First-principles data

When CoGaAl2 (space group #63) is calculated with DFT-PBEsol, the elastic Debye temperature is 444.7 K.

We ran DFT-PBEsol on Ba2Al2O5 (space group #121) and found that its energy of formation is -2.87 eV/atom.

We ran PET-OMAD-S (machine-learned potential) on Ca3AlN3 (space group P4/mmm) (-1% uniaxial strain along [001]) and found that its lowest optical phonon at the zone centre (negative if imaginary) is 154.3 cm⁻¹.

When TlSiS3 (space group #162) is calculated with rev-vdW-DF2 (remark: without LO-TO splitting), the top optical phonon is 511 cm-1.

When Tl2SiCl6 (space group #225) is calculated with WC, the elastic constant C44 is 13.95 GPa, the Poisson's ratio (Hill average) is 0.282, the longitudinal speed of sound in a polycrystal is 2.678 km/s, the transverse speed of sound in a polycrystal is 1.477 km/s and the elastic Debye temperature is 169.0 K.

When CaCuF6 (space group #148) (+0.8% biaxial strain in the (0001) plane) is calculated with DFT-PBEsol (remark: doubtful: the average over energy may be far from the value at the Fermi level itself, and can even change the other way), the density of states within about 0.2 eV of the Fermi level is 0.664 states/eV per atom.

In experiments on unstrained WS2 (3R, R3m), the smallest direct gap is 2.06 eV (77 K, A exciton transition energy, exciton binding not added). When 3R-WS2 (space group #160) (+2.4% uniaxial strain along [1-100], other dimensions held) is calculated with HSE06+D3(BJ), the computed smallest direct gap is 2.177 eV.

As measured, unstrained SiC (8-layer polytype, P63mc) has a volume of 10.34 Å³/atom (diffraction). We ran DFT-PBEsol on 8H-SiC (space group #186) (-1.5% uniaxial strain along [1-100]) and found that its volume is 10.2 Å³/atom.

Measurements on KMgF3 (Pm-3m) find a volume of 12.70 Å³/atom (diffraction). We ran PET-MAD-S 1.6 (machine-learned potential) on perovskite KMgF3 (space group #221) and found that its volume is 12.6 Å³/atom.

We ran DFT-PBEsol on HfNbTi2C4 (space group #10) and found that its bulk modulus is 274 GPa.

When As4S3O (space group #1) (-3% biaxial strain in the (001) plane) is calculated with PET-OMAD-S+D3(BJ) (machine-learned potential), the energy relative to the unstrained cell is 10.09 meV/atom and the mean in-plane stress, positive in tension is -2.904 GPa.

When Au2InGaO4 (space group #187) is calculated with MS0 (remark: doubtful: it includes the strain energy of another functional's geometry), the energy of formation is -1.10 eV/atom.

We ran MS-PBEl on ZrCoNiSi2 (space group #119) and found that its volume is 13.6 Å³/atom.

When A15 Cr3Pt (space group Pm-3n) (at 4.5 GPa) is calculated with PET-MAD-S 1.6 (machine-learned potential) (remark: without LO-TO splitting), the top optical phonon is 242 cm-1.

We ran GW (G₀W₀@r²SCAN) on In5P4Sb (space group #8) and found that its computed band gap is 0.77 eV.

When MoPt3 (space group #59) is calculated with optPBE-vdW, the density of states within about 0.2 eV of the Fermi level is 0.748 states/eV per atom.